DFT results

* TiNbRu2 (P4/mmm): r2SCAN near-Fermi-level density of states (DOS, window half-width ≈ 0.2 eV) 0.670 states/eV per atom, ⟨vF⟩ 3.820 10⁵ m/s
* Mo4TeSeS6, sheet: PBE mixing energy relative to isostructural Mo₂SeS₃ and Mo₂TeS₃ sheets 1.328 meV/atom
* wurtzite GaSb (P63mc), (10-10) surface, 14.9 Å film: HSE06@PBE valence band maximum below the vacuum level 4.67 eV; vs experiment: GaSb (F-43m): ionisation energy = 4.76 eV
* InGaAlP₃ (Cm): PBEsol calculated band-gap energy 1.42 eV
* Hf₃ZrW₂N₆ (R3): r2SCAN calculated band-gap energy 0.00 eV
* α-Zn₃V₂O₈, gallium-on-zinc substitution (Ga(Zn)) (site 1 of 2), substitution level 1/6: PBE+U calculated maximum bandgap in the neighbourhood of the Fermi energy 2.523 eV, calculated E_LUMO − E_HOMO 0.000 eV; vs experiment: undoped Zn3V2O8 (Cmce): band gap = 2.96 eV (powder, UV-vis absorption edge with integrating sphere)
* CoNiSi₄ (P4/mmm): vdW-DF near-Fermi-level density of states (DOS, window half-width ≈ 0.4 eV) 0.193 states/eV per atom
* Ga₄SeS₃ (Pm), neutral vacant gallium site (Va(Ga)) (site 4 of 4), 32-atom supercell: PBEsol average outward movement of the atoms coordinating the defect site 0.025 angstrom, displacement d_max of the most displaced host atom 0.849 angstrom
* HfTiO4 (I-4m2), (100) surface, 7.8 Å film: PBE calculated band-gap energy 3.04 eV; vs experiment: HfTiO4 (orthorhombic, Pbcn): optical gap = 3.42 eV (film, annealed, indirect allowed transition, XPS Hf:Ti 0.38:0.62, optical absorption)
* Ge₂SSe (Pmc2₁), ultrathin sheet, layer count 1: rev-vdW-DF2 average nearest-neighbor distance ⟨dNN⟩ 2.468 angstrom, thickness between the outermost atoms 2.503 angstrom, lattice parameter a 3.830 angstrom, unit-cell parameter b 4.288 angstrom
* LiC (Immm), neutral vacant lithium site (Va(Li)), 32-atom supercell: revPBE+D3(BJ) total spin moment per cell 0.997 Bohr magnetons, maximum atom-resolved spin moment 0.051 Bohr magnetons
* CdZnSe₂ (Cm): PET-OMAD-S+D3(BJ) (machine-learned potential) mean atomic volume 24.3 Å³/atom
* Bi₇SbTe₁₂ (R3m): PET-OMat-S+D3(BJ) (machine-learned potential) G_VRH 17.79 GPa, E_Hill 46.37 GPa, highest zone-center phonon frequency of the computed cell 148.5 cm^-1, mixing energy relative to Bi₂Te₃ and Sb₂Te₃ in the R3̄m structure 0.065 meV/atom, Voigt-Reuss-Hill Poisson ratio ν_VRH 0.303
* ZrTiSi₄(110) surface (F222), 6.4 Å thin film: PBEsol (remark: doubtful: it includes the strain energy of another functional's geometry) surface energy σ 2.20 J m⁻²
* Na₂MnN₂ (P3̄m1): PBEsol near-Fermi-level density of states (DOS, window half-width ≈ 0.2 eV) 0.374 states/eV per atom, spin polarisation near the Fermi level 45.81 %, maximum atom-resolved spin moment 2.329 Bohr magnetons
* HfZrSe₄ (P2/m): rSCAN (remark: doubtful: it includes the strain energy of another functional's geometry) mixing energy relative to HfSe₂ and ZrSe₂ in the P3̄m1 structure 0.348 meV/atom